First-principles data

CrAlO2Cl2 (space group Pmm2), +3% uniaxial strain along [010], other dimensions held by SCAN => largest spin moment on one atom 2.735 μB
AlGaO3 (aluminum gallium oxide) (space group R-3, no. 148) by GLLB-SC => hole mass (harmonic mean over directions) 1.784 m_e
HfZrN2 (hafnium zirconium nitride) (space group P4/mmm, no. 123), -3% (001) biaxial strain by PBEsol => lowest optical phonon at the zone centre (negative if imaginary) 183.1 cm⁻¹
defect chalcopyrite cadmium indium telluride, +1.6% [001] uniaxial strain by HSE06 => calculated smallest direct gap 1.525 eV; vs experiment: unstrained CdIn2Te4 (I-4): smallest direct gap 1.25 eV (293 K, unpolarized, optical absorption)
Al2CuSn (space group C2/m), at 0.5 GPa by PET-OMat-S (machine-learned potential) (remark: doubtful) => volume 18 Å³/atom
TeMoO6 (space group P21/m) by rVV10 => density 5.192 g/cm³, mean distance to the nearest neighbour 1.846 Å, lattice constant a 3.852 Å, lattice constant b 3.810 Å, lattice constant c 13.93 Å, β of the conventional cell 91.01 °
carbon, isolated sheet by PET-OMat-S (machine-learned potential) (remark: without LO-TO splitting) => highest zone-center phonon frequency 1554 cm-1
wurtzite cadmium selenide (space group P63mc, no. 186), +1.5% biaxial (0001) strain at constant perpendicular cell length by HSE06 => calculated smallest direct gap 1.570 eV; vs experiment: unstrained CdSe (hexagonal, P63mc): band gap 1.74 eV
In3GaTe4 (indium gallium telluride) (space group Pm, no. 6) by r2SCAN+D3(BJ) => volume 34 Å³/atom
In2GeSiO7 (space group Cm), +1.5% uniaxial strain along [100] by PBE0@PBE => calculated band gap 5.0 eV
B5N8Sb3 (space group P3m1, no. 156) by PBE+D3(BJ) => density of states within about 0.4 eV of the Fermi level 0.077 states/eV per atom
MgGeN2 (space group P3m1), +0.5% biaxial strain in the (0001) plane by PBE => energy relative to the unstrained cell 0.414 meV/atom, mean in-plane stress, positive in tension 1.446 GPa
GaAlS3 (gallium aluminum sulfide) (space group Cm, no. 8) by PBE+D3(BJ) => mean electron effective mass 0.57 m_e
defect chalcopyrite Al2HgTe4 by HSE06@PBE => calculated smallest direct gap 1.857 eV
trigonal tellurium (space group P3121, no. 152) by PET-OMat-S (machine-learned potential) => bulk modulus 24 GPa; vs experiment: bulk modulus 24 GPa
GeIrPtSi (space group Pm, no. 6) by PET-OMat-S (machine-learned potential) => bulk modulus 176 GPa
Ti2Nb3VN6 (titanium niobium vanadium nitride) (space group Cm, no. 8) by PBE => net magnetic moment 0.0 μB/atom
AuSbSe2 (space group C2/m) by PBE => formation energy -0.1 eV/atom
InGaP2 (space group P-4m2), on the lattice of InGaAs2 by PBE => elastic constant C44 37.83 GPa, Poisson's ratio (Hill average) 0.115, longitudinal speed of sound in a polycrystal 4.391 km/s, transverse speed of sound in a polycrystal 2.895 km/s, elastic Debye temperature 316.0 K
rock-salt calcium sulfide (space group Fm-3m, no. 225), +1.5% (001) biaxial strain by PET-MAD-S 1.6 (machine-learned potential) => energy relative to the unstrained cell 4.520 meV/atom, mean in-plane stress, positive in tension 2.003 GPa
SSeZn2 (space group R3m, no. 160), under 1 GPa by Stillinger-Weber (force field) => volume 21 Å³/atom
TiNbVSi6 (titanium niobium vanadium silicide) (space group P2, no. 3) by PET-OMat-S (machine-learned potential) => shear modulus (Hill average) 116.9 GPa, Young's modulus (Hill average) 282.1 GPa, Poisson's ratio (Hill average) 0.206, longitudinal speed of sound in a polycrystal 8.143 km/s, transverse speed of sound in a polycrystal 4.953 km/s, elastic Debye temperature 676.8 K
GaAlAs2 (gallium aluminum arsenide) (space group P3m1, no. 156), +3.6% (0001) biaxial strain by GW (G0W0@PBEsol) => calculated smallest direct gap 0.975 eV
Ni2SeO (space group P4/mmm) by revPBE => density of states within about 0.2 eV of the Fermi level 0.797 states/eV per atom, mean Fermi velocity 4.461 10⁵ m/s, spin polarisation near the Fermi level -18.90 %, largest spin moment on one atom 0.866 μB
Al5C3N (space group P63/mmc, no. 194), +2% [0001] uniaxial strain by PBE0@PBE => calculated band gap 3.0 eV; vs experiment: unstrained Al5C3N (alloy, P63/mmc): band gap 2.2 eV
Re2Se3S, sheet, +1.5% biaxial strain in its plane by HSE06 (remark: doubtful) => electron affinity 4.0 eV
thallium monoselenide (space group P63/mmc, no. 194), hexagonal wurtzite as starting point by PBE => volume 34 Å³/atom; vs experiment: TlSe (I4/mcm): volume 28.02 Å³/atom (diffraction)
rock-salt indium nitride by GFN1-xTB (tight binding) => shear modulus (Hill average) 72.06 GPa, Young's modulus (Hill average) 181.1 GPa, energy relative to the wurtzite structure 123.2 meV/atom, Poisson's ratio (Hill average) 0.257, longitudinal speed of sound in a polycrystal 5.433 km/s, transverse speed of sound in a polycrystal 3.109 km/s
Sr2HfTiO6 (strontium hafnium titanium oxide) (space group Fm-3m, no. 225), -2.4% [001] uniaxial strain by SevenNet-0+D3(BJ) (machine-learned potential) => energy relative to the unstrained cell 7.189 meV/atom, uniaxial stress, positive in tension -7.669 GPa
cesium auride (space group Pm-3m, no. 221), -1.5% [111] uniaxial strain by PBEsol => mean electron effective mass 0.19 m_e
TiCoSi (titanium cobalt silicide) (space group Pnma, no. 62), +3% [010] uniaxial strain by WC => density of states within about 0.4 eV of the Fermi level 0.819 states/eV per atom
HfTi3O8 (hafnium titanium oxide) (space group C2/m, no. 12), +3.6% (001) biaxial strain by LDA => calculated smallest direct gap 1.734 eV